Computed values

| formula | space group | system | method | remark | volume [Å³ per atom] | measured |
|---|---|---|---|---|---|---|
| Zn3S2Se | P63mc, no. 186 | at 6 GPa | SevenNet-l3i5 (machine-learned potential) | - | 19.8 | - |
| tungsten difluoride dioxide | Cmcm, no. 63 | - | r2SCAN+rVV10 | - | 12.3 | - |
| CuAlSiTe4 | I-4 | - | r²SCAN | - | 29.7 | - |
| D022 VAl3 | I4/mmm | +2% biaxial strain in the (110) plane | TPSS | - | 15.0 | - |
| C10H10F4N2Pt | C2/m, no. 12 | - | rVV10 | - | 9.6 | - |
| WTiZr2Si4 | Pm, no. 6 | +1.5% biaxial strain in the (001) plane | GGA-PBEsol | - | 15.9 | - |
| BiCuRb2Cs3Sb | R3m, no. 160 | at 6 GPa | BEEF-vdW | - | 35.1 | - |
| SrCu2GeSb2 | P-3m1 | +2% biaxial strain in the (0001) plane | r2SCAN+SOC | - | 23.1 | - |
| carbon diselenide | Pnma, no. 62 | at 2 GPa | rVV10 | - | 24.6 | - |
| N-niobium pentoxide | - | -3.6% biaxial strain in the (001) plane | r2SCAN+D3(BJ)-ATM | doubtful: the cell isn't fully relaxed | 13.2 | unstrained Nb2O5 (C2/c): volume = 11.91 Å³/atom (diffraction) |
| AlAuSc2 | P4/mmm, no. 123 | - | r2SCAN+SOC | - | 19.5 | - |
| Sn2Al5 | C2/m, no. 12 | - | GGA-PBEsol | - | 19.8 | - |
| TiZnCu2S2Se2 | Aem2, no. 39 | - | r²SCAN | - | 20.5 | - |
| Zr2HfO | C2, no. 5 | at 3 GPa | CHGNet 0.3.0 (machine-learned potential) | - | 17.5 | - |
| Al3Ru2 | I4/mmm, no. 139 | -1.5% biaxial strain in the (001) plane | OFR2 | - | 13.2 | - |
| Rh4VNb3 | I4/mmm, no. 139 | - | r²SCAN | - | 15.1 | - |